First-principles data

| Formula | Space group | System | Method | Cell volume per atom [Å³/atom] | measured |
|---|---|---|---|---|---|
| silver manganese oxide AgMnO2 | Cmcm | (001) biaxial strain, ε = +3% | DFT (PBEsol) | 12.7 | - |
| Au-Ag-In compound AuAg2In2 | Aea2 | - | r2SCAN meta-GGA | 21.4 | - |
| gallium chloride Ga4Cl7 | R-3m | at p = 4 GPa | PET-MAD-S 1.6 (machine-learned potential) | 23.1 | - |
| cesium zirconium iodide Cs2ZrI6 | Fm-3m | - | DFT-LDA | 39.7 | - |
| zinc hafnium oxide ZnHfO3 | Cm | - | DFT (PBE) | 12.8 | - |
| zirconium cobalt nickel silicide Zr2CoNiSi4 | Pm | - | DFT (PBEsol) | 14.6 | - |
| SnO2 | R32 | - | DFT (PBE) | 27.0 | SnO2 (P42/mnm): volume = 11.92 Å³/atom (diffraction) |
| B8 AlAs | - | - | PBEsol+D3(BJ) | 17.5 | AlAs (F-43m): volume = 22.67 Å³/atom (diffraction) |